Computed values

formula; space group; case; functional; remark; result; observed
Pb2CaCl6; I4/mmm, tetragonal; -; GGA-PBEsol; -; harmonic average of the effective mass of holes over crystal directions 2.275 m_0; -
HfZrMo2N4; Pmm2, orthorhombic; -; WC; doubtful: it includes the strain energy of another functional's geometry; formation energy per atom -1.2 eV atom⁻¹; -
PbPdO2; Imma, orthorhombic; -; GGA-PBE; -; DOS within ~0.4 eV of E_F 0.115 states/eV per atom; -
TiSiC2; P3m1, trigonal; -; AM05; doubtful; harmonic average of the effective mass of holes over crystal directions 1.307 m_0; -
MnFeCoNi; Cmmm, orthorhombic; external pressure of 1.5 GPa; r²SCAN; -; "DOS within ~0.2 eV of E_F 1.099 states/eV per atom; DOS spin polarization near E_F -2.09 %; maximum site-projected spin moment 2.604 Bohr magnetons"; -
CaHfO2F2; R3m, rhombohedral; -; GGA-PBEsol; -; "D_calc 6.625 g/cm³; average nearest-neighbour interatomic distance 2.144 Å; cell length a 3.677 Å; cell parameter along the c axis 18.53 Å; average distance from the Hf site to its first coordination shell 1.948 Å"; -
Mn2SSe; P3m1, trigonal; +1.6% equibiaxial strain in (10-10); TPSS; not the ground state; magnetic moment per atom 2.5 Bohr magnetons per atom; -
HfPtS4; P2/m, monoclinic; (100) in-plane biaxial strain of +2%, no out-of-plane cell relaxation; PET-OMAD-S+D3(BJ) (machine-learned potential); without LO-TO splitting; highest optical phonon frequency at Γ 337 1/cm; -
Ba2SbVO6; Pm, monoclinic; -; GGA-PBEsol; -; formation energy per atom -2.3 eV atom⁻¹; -
MoTaNbC3; P3m1, trigonal; -; MACE-MPA-0 (machine-learned potential); -; lowest zone-center optical phonon frequency (negative if imaginary) -47.63 1/cm; -
NiZnSn2; P-3m1, trigonal; -; SevenNet-l3i5 (machine-learned potential); -; "arithmetic mean of the Voigt and Reuss shear moduli 21.86 GPa; polycrystalline Young's modulus (Hill) 58.91 GPa; C11 88.04 GPa; C12 49.79 GPa; C13 45.33 GPa; C33 129.8 GPa"; -
TaVSe5; Pm, monoclinic; -; PET-MAD-S 1.6 (machine-learned potential); without LO-TO splitting; highest optical phonon frequency at Γ 434 1/cm; -
InGaSbBi; R3m, rhombohedral; -; rSCAN; -; DOS within ~0.2 eV of E_F 0.062 states/eV per atom; -
Nb2WMoS8; P-6m2, hexagonal; +0.5% uniaxial deformation along [11-20]; r2SCAN+rVV10; doubtful; DOS within ~0.4 eV of E_F 0.345 states/eV per atom; -
HfWO5; Pmn21, orthorhombic; -1% equibiaxial strain in (010); GGA-PBE; -; "maximum first-shell bond length around hafnium 2.086 Å; lattice strain perpendicular to the (010) planes 0.496 %"; -
SnGeO3; C2/m, monoclinic; +0.75% equibiaxial strain in (001); PBE0@PBE; -; calculated bandgap energy 2.0 eV; -
SnBi2P2I2; R3m, rhombohedral; external pressure of 6 GPa; DFT-LDA; -; average volume per atom 25 Å3/atom; -
WMo3SSe7; P3m1; -; r²SCAN; -; calculated smallest direct gap 0.992 eV; -
TiSSe; -; sheet; GGA-PBE; -; "DOS within ~0.2 eV of E_F 0.229 states/eV per atom; mean 2D Young's modulus 62.55 N/m"; -
Cu5NiSn2; Pmm2, orthorhombic; +2.4% uniaxial deformation along [001]; LAK; -; DOS within ~0.2 eV of E_F 0.330 states/eV per atom; -
Rh2O3(II)-type In2O3; -; -3.6% uniaxial deformation along [001]; CHGNet 0.3.0+D3(BJ) (machine-learned potential); -; "elastic strain energy 6.789 meV atom⁻¹; axial stress under uniaxial loading (tensile positive) -4.864 GPa"; -
Se5S; C2, monoclinic; -; r²SCAN; -; calculated smallest direct gap 0.964 eV; -
Al2NCl; P3m1, trigonal; -; r²SCAN; doubtful; DOS within ~0.4 eV of E_F 0.091 states/eV per atom; -
β-Li3PO4; Pmn21, orthorhombic; -; HSEsol; -; calculated smallest direct gap 7.981 eV; Li3PO4 (Pnma): optical gap = 8.16 eV (single crystal, 293 K, optical absorption edge at K = 100 cm-1)
rocksalt ZrN; -; -; GGA-PBE; -; "C44 119.9 GPa; Poisson's ratio from the Hill-averaged bulk and shear moduli 0.248; longitudinal wave speed c_L in a polycrystal 7.925 km s⁻¹; shear sound speed (polycrystalline) 4.586 km s⁻¹; Debye temperature from elastic constants 659.4 K"; C44 = 138 GPa (rock salt), Poisson's ratio = 0.25, Debye temperature = 515 K (calorimetric, heat capacity)
C; -; sheet; GFN1-xTB (tight binding); without LO-TO splitting; highest optical phonon frequency at Γ 1504 1/cm; -
VFe; Cmmm, orthorhombic; constrained to the MoFe lattice; GGA-PBEsol; -; "average nearest-neighbour interatomic distance 2.575 Å; mean bond length between the V site and its 14 nearest neighbours 2.752 Å"; -
MnS; R-3m, rhombohedral; -; PET-OMat-S (machine-learned potential); -; formation energy per atom -0.5 eV atom⁻¹; MnS (Fm-3m): formation enthalpy = -214 kJ/mol (298 K, thermochemical tables)
Si2N2O; Cmc21, orthorhombic; -2.4% uniaxial deformation along [100]; HSE06@PBE; -; calculated bandgap energy 6.8 eV; -
SnPbGe2; R3m, rhombohedral; -0.5% uniaxial deformation along [0001]; revPBE; -; DOS within ~0.2 eV of E_F 0.106 states/eV per atom; -
AlB5As6; Amm2, orthorhombic; external pressure of 0.5 GPa; DFT-LDA; doubtful; DOS within ~0.4 eV of E_F 0.080 states/eV per atom; -
Cs3Bi; Fm-3m; at 2 GPa; r2SCAN+SOC; -; "arithmetic mean of the Voigt and Reuss shear moduli 6.70 GPa; polycrystalline Young's modulus (Hill) 17.95 GPa; C11 20.84 GPa; C12 17.56 GPa; C44 15.35 GPa"; -